Calculated properties

crystal & space group & functional & remark & highest-frequency Γ mode without LO–TO splitting [1/cm] & measured \\
\hline
Ba$_{2}$LuTaO$_{6}$ & P4/mmm, no. 123 & MACE-MPA-0 (machine-learned potential) & without LO-TO splitting & 750 & - \\
Sr$_{2}$Ag$_{2}$MgO$_{2}$Se$_{2}$ & I4/mmm, no. 139 & GGA-PBEsol & without LO-TO splitting & 511 & - \\
RhPdAs & P$\bar{6}$2m, no. 189 & PET-OMAD-S (machine-learned potential) & without LO-TO splitting & 258 & - \\
TiIn$_{2}$AlO$_{6}$ & R3, no. 146 & CHGNet 0.3.0 (machine-learned potential) & without LO-TO splitting & 649 & - \\
LaAgGa & P6$_{3}$/mmc, no. 194 & HSE06 hybrid DFT & without LO-TO splitting & 168 & - \\
Cu$_{2}$CaGeS$_{2}$Te$_{2}$ & P1, no. 1 & SevenNet-l3i5 (machine-learned potential) & without LO-TO splitting & 317 & - \\
BaMgZn$_{5}$P$_{2}$ & P4/mmm, no. 123 & MACE-MPA-0 (machine-learned potential) & without LO-TO splitting & 251 & - \\
AuSO$_{4}$ & I$\bar{4}$, no. 82 & AM05 & without LO-TO splitting & 972 & - \\
ZnTiGeO$_{5}$ & C2/c, no. 15 & rigid-ion Morse (force field) & without LO-TO splitting & 913 & - \\
Y2TaNbSi2 & P-4m2 & HSE06 hybrid DFT & without LO-TO splitting & 320 & - \\
TiPtNiCd & I$\bar{4}$m2, no. 119 & SevenNet-0 (machine-learned potential) & doubtful: it relaxed to a cell whose proportions differ from the given one's by over 8%; without LO-TO splitting & 162 & - \\
V$_{4}$GaC$_{2}$As & P$\bar{6}$m2, no. 187 & GGA-PBEsol & without LO-TO splitting & 693 & - \\
C$_{6}$H$_{10}$N$_{2}$O$_{4}$ & Ibam, no. 72 & r2SCAN+D3(BJ) & without LO-TO splitting & 3235 & - \\
Ta$_{5}$WCo$_{4}$ & P4/mmm, no. 123 & GGA-PBEsol & without LO-TO splitting & 211 & - \\
C$_{9}$H$_{5}$F$_{3}$MoO$_{3}$ & P1, no. 1 & r2SCAN+D3(BJ) & without LO-TO splitting & 3270 & highest zone-centre phonon = 3126 cm⁻¹ (ATR infrared spectroscopy) \\
EuTaS4 & C2/c & SevenNet-0 (machine-learned potential) & without LO-TO splitting & 432 & - \\
TaW$_{3}$Se$_{8}$ & P$\bar{6}$m2, no. 187 & GFN1-xTB (tight binding) & without LO-TO splitting & 308 & - \\
GaAl$_{2}$C & P6$_{3}$/mmc, no. 194 & MACE-MPA-0 (machine-learned potential) & without LO-TO splitting & 492 & - \\
ScCoCuSn & F$\bar{4}$3m, no. 216 & GGA-PBEsol & without LO-TO splitting & 249 & - \\
LiNCO & R3m & vdW-DF2 & without LO-TO splitting & 2218 & - \\
HfTaV2C4 & C2/m & PET-MAD-S 1.6 (machine-learned potential) & without LO-TO splitting & 730 & - \\
Ti$_{5}$Fe$_{4}$Au & P4/mmm, no. 123 & SevenNet-0 (machine-learned potential) & without LO-TO splitting & 281 & - \\
RbZnP & P$\bar{6}$m2, no. 187 & BEEF-vdW & without LO-TO splitting & 292 & - \\
Mg$_{2}$Lu$_{2}$O$_{5}$ & P6$_{3}$/mmc, no. 194 & GGA-PBEsol & without LO-TO splitting & 678 & - \\
SnCd3S4 & Pm & GGA-PBEsol & without LO-TO splitting & 303 & - \\
Pd$_{2}$Pb$_{3}$ & P6$_{3}$/mmc, no. 194 & GGA-PBEsol & without LO-TO splitting & 162 & - \\
Y$_{3}$Ru$_{2}$In & P4/mmm, no. 123 & GGA-PBEsol & without LO-TO splitting & 218 & - \\
CsK$_{2}$TlCl$_{4}$ & P2/m, no. 10 & PET-OMat-S (machine-learned potential) & without LO-TO splitting & 147 & - \\
LaNiO$_{2}$ & R$\bar{3}$m, no. 166 & MACE-MPA-0 (machine-learned potential) & without LO-TO splitting & 644 & - \\
NbRu$_{4}$Al$_{3}$ & Cmmm, no. 65 & PET-MAD-S 1.6 (machine-learned potential) & without LO-TO splitting & 370 & - \\
VPtGa & P6$_{3}$/mmc, no. 194 & PET-OMat-S (machine-learned potential) & not the ground state; without LO-TO splitting & 225 & - \\
Pd$_{2}$AlGe & P2$_{1}$/c, no. 14 & GGA-PBEsol & without LO-TO splitting & 340 & - \\